First-principles data

We ran AM05 on the (100) surface of LaNiCuSi2 in I-4m2 (8.2 Å film) and found that its density of electronic states g(E) within roughly 0.2 eV on either side of the Fermi level is 0.750 states/eV per atom.
When the orthorhombic HfNb2B4 (010) surface in Immm, no. 71 (8.3-Å-thick slab) is calculated with DFT-PBEsol, the density of electronic states g(E) within roughly 0.2 eV on either side of the Fermi level is 0.565 states/eV per atom.
We ran vdW-DF-cx on cubic TiVRuSn in F-43m, no. 216 and found that its density of electronic states g(E) within roughly 0.2 eV on either side of the Fermi level is 0.291 states/eV per atom, its avg. Fermi velocity vF is 2.270 10⁵ m/s, its spin polarization near the Fermi level is -45.20 % and its max. atomic spin moment ms is 2.212 μB.
We ran DFT-r2SCAN on the (110) surface of Y3AgZn2 in P4/mmm (7.5 Å film) and found that its density of electronic states g(E) within roughly 0.2 eV on either side of the Fermi level is 0.958 states/eV per atom.
When the cubic VCr (111) surface in Fd-3m, no. 227 (6.6-Å-thick slab) is calculated with DFT-PBEsol, the density of electronic states g(E) within roughly 0.2 eV on either side of the Fermi level is 1.071 states/eV per atom.
We ran SCAN+rVV10 on NbVB in I4/mmm and found that its density of electronic states g(E) within roughly 0.2 eV on either side of the Fermi level is 0.445 states/eV per atom.
When a film, in (010) orientation, of Ni2SnSb (about 10 Å thick, orientation given in the ordered crystal's axes, with indium in place of the outermost tin) is calculated with HISS, the density of electronic states g(E) within roughly 0.2 eV on either side of the Fermi level is 0.349 states/eV per atom.
We ran DFT-HSE06 on the (110) surface of CuZnBi in F-43m (10.9 Å film) and found that its density of electronic states g(E) within roughly 0.2 eV on either side of the Fermi level is 0.288 states/eV per atom.
When the orthorhombic ZrNbSb (100) surface in Pnma, no. 62 (11.0-Å-thick slab) is calculated with DFT-r2SCAN, the density of electronic states g(E) within roughly 0.2 eV on either side of the Fermi level is 0.666 states/eV per atom.
We ran HISS on the (110) surface of W3MoN4 in Pmn21 (8.1 Å film) and found that its density of electronic states g(E) within roughly 0.2 eV on either side of the Fermi level is 0.344 states/eV per atom.
When the tetragonal MnCo8 (001) surface in I4/mmm, no. 139 (3.5-Å-thick slab) is calculated with DFT-r2SCAN (remark: doubtful), the density of electronic states g(E) within roughly 0.2 eV on either side of the Fermi level is 0.599 states/eV per atom.
When PrMn2Ge2 in I4/mmm is calculated with mBEEF, the density of electronic states g(E) within roughly 0.2 eV on either side of the Fermi level is 1.468 states/eV per atom, the spin polarization near the Fermi level is 44.66 % and the max. atomic spin moment ms is 3.244 μB. In the lab, it shows an ordered moment of 2.8 μB (for Mn, 2 K, neutron diffraction).
When the (110) surface of Ir3Rh5 in P4/mmm (3.8 Å film) is calculated with optB88-vdW, the density of electronic states g(E) within roughly 0.2 eV on either side of the Fermi level is 2.027 states/eV per atom.
We ran HSE12+SOC on the (11-20) surface of Sc3GeS2 in P-3m1 (3.7 Å film) and found that its density of electronic states g(E) within roughly 0.2 eV on either side of the Fermi level is 0.379 states/eV per atom.
When the (11-20) surface of Ta3W3Mo in R3m (11.3 Å film) is calculated with DFT-r2SCAN, the density of electronic states g(E) within roughly 0.2 eV on either side of the Fermi level is 0.692 states/eV per atom.
We ran WC on the orthorhombic Ta2NbWRu2 (100) surface in Cmmm, no. 65 (6.7-Å-thick slab) and found that its density of electronic states g(E) within roughly 0.2 eV on either side of the Fermi level is 0.858 states/eV per atom.
When tetragonal TiMnSb in P4/nmm, no. 129 is calculated with DFT-r2SCAN, the density of electronic states g(E) within roughly 0.2 eV on either side of the Fermi level is 0.455 states/eV per atom.
When hexagonal Zr3Ti3Ge2Si in P-62m, no. 189 is calculated with r2SCAN+SOC, the density of electronic states g(E) within roughly 0.2 eV on either side of the Fermi level is 0.562 states/eV per atom.
We ran DFT-r2SCAN on the orthorhombic Au4CuGa (010) surface in Cmmm, no. 65 (5.4-Å-thick slab) and found that its density of electronic states g(E) within roughly 0.2 eV on either side of the Fermi level is 0.328 states/eV per atom.
We ran DFT-HSE06 on the trigonal HfZr2Ru3 (10-10) surface in P-3m1, no. 164 (7.9-Å-thick slab) and found that its density of electronic states g(E) within roughly 0.2 eV on either side of the Fermi level is 0.445 states/eV per atom.
We ran DFT-PBEsol on the tetragonal Co2Fe (101) surface in I4/mcm, no. 140 (6.8-Å-thick slab) and found that its density of electronic states g(E) within roughly 0.2 eV on either side of the Fermi level is 1.191 states/eV per atom, its spin polarization near the Fermi level is -57.61 % and its max. atomic spin moment ms is 2.806 μB.
When the tetragonal RhPd5 (110) surface in P4/mmm, no. 123 (5.8-Å-thick slab) is calculated with DFT-r2SCAN (remark: doubtful), the density of electronic states g(E) within roughly 0.2 eV on either side of the Fermi level is 2.030 states/eV per atom.
We ran DFT-HSE06 on the (110) surface of Ni5Si2 in Cccm (10.0 Å film) and found that its density of electronic states g(E) within roughly 0.2 eV on either side of the Fermi level is 0.426 states/eV per atom.
We ran DFT-HSE06 on the tetragonal Nb5Cr4Fe (110) surface in P4/mmm, no. 123 (6.5-Å-thick slab) and found that its density of electronic states g(E) within roughly 0.2 eV on either side of the Fermi level is 0.545 states/eV per atom, its spin polarization near the Fermi level is -16.12 % and its max. atomic spin moment ms is 3.263 μB.